Simulation summary

GaIn<sub>3</sub>Sb<sub>4</sub> (Pm, no. 6) / PET-MAD-S 1.6+D3(BJ) (machine-learned potential) / Debye temperature derived from elastic moduli: 204.6 K
Ti<sub>2</sub>NbTaC<sub>3</sub> (R3m, no. 160), constrained to the TaNbW<sub>2</sub>C<sub>3</sub> lattice / HSE06 / electronic density of states near the Fermi level (within about 0.2 eV): 0.352 states/eV per atom
Mo<sub>2</sub>Nb (Cmme, no. 67) / OFR2 / computed energy band gap: 0.00 eV
AlInSc<sub>2</sub>N<sub>4</sub> (Cmmm, no. 65) / r2SCAN (remark: doubtful) / electron band mass: 0.34 m_0
Sb4O2S2TeSe (Cm) / r2SCAN+D3(BJ) / density: 5.496 g/cm^3 / mean distance to the closest neighbouring atom: 2.328 angstrom / a: 11.53 angstrom / b-axis lattice constant: 4.101 angstrom / cell parameter along the c axis: 10.39 angstrom / conventional unit-cell parameter β: 103.7 degrees
AgCsTe (P6<sub>3</sub>/mmc, no. 194) / LAK / volume per atom: 39.9 Å^3/atom
Al<sub>2</sub>Se<sub>2</sub>Te (I4<sub>1</sub>md, no. 109) / PET-OMAD-S (machine-learned potential) / elastic constant C<sub>44</sub>: 19.37 GPa / Poisson's ratio from the Hill-averaged bulk and shear moduli: 0.211 / longitudinal sound velocity v<sub>l</sub> (polycrystalline): 3.426 km s⁻¹ / S-wave velocity of the polycrystalline material: 2.074 km s⁻¹ / Debye temperature derived from elastic moduli: 224.7 K
SrSbBiO<sub>6</sub> (P312, no. 149) / SevenNet-0 (machine-learned potential) / K<sub>0</sub>: 78 GPa
BeO (I4/m) / WC / volume per atom: 8.2 Å^3/atom [measured: BeO (P63mc): volume 6.90 Å³/atom (diffraction)]
Al<sub>3</sub>B<sub>2</sub>NP<sub>4</sub> (R3m, no. 160), constrained to the Ga<sub>3</sub>B<sub>2</sub>NP<sub>4</sub> lattice / PBEsol+D3(BJ) / computed energy band gap: 0.15 eV
SnIn<sub>2</sub>MgAs<sub>4</sub> (I-42m, no. 121), +1.5% (001) biaxial strain / HSE06 / a: 6.192 angstrom / cell parameter along the c axis: 11.86 angstrom / density: 4.908 g/cm^3 / mean distance to the closest neighbouring atom: 2.634 angstrom / distance from magnesium to the closest atom in its first coordination shell: 2.638 angstrom / longest center-to-vertex distance in the Mg coordination polyhedron: 2.638 angstrom
InAgZr (F-43m, no. 216) / GAM / longitudinal sound velocity v<sub>l</sub> (polycrystalline): 3.903 km s⁻¹ / S-wave velocity of the polycrystalline material: 1.946 km s⁻¹ / Debye temperature derived from elastic moduli: 224.7 K
Pb<sub>2</sub>TiBaO<sub>6</sub> (P4mm, no. 99) / SevenNet-l3i5 (machine-learned potential) / volume per atom: 15.5 Å^3/atom
InSc<sub>3</sub>N<sub>4</sub> (I4/mmm, no. 139), under 1.5 GPa / GW (G0W0@PBE) / computed energy band gap: 1.65 eV
Sb<sub>2</sub>Se<sub>2</sub>Te (R3m, no. 160) / PET-OMat-S+D3(BJ) (machine-learned potential) / volume per atom: 28.0 Å^3/atom [measured: volume 28.79 Å³/atom (diffraction)]
ZnScAl<sub>2</sub> (F-43m, no. 216) / MS2 / volume per atom: 17.1 Å^3/atom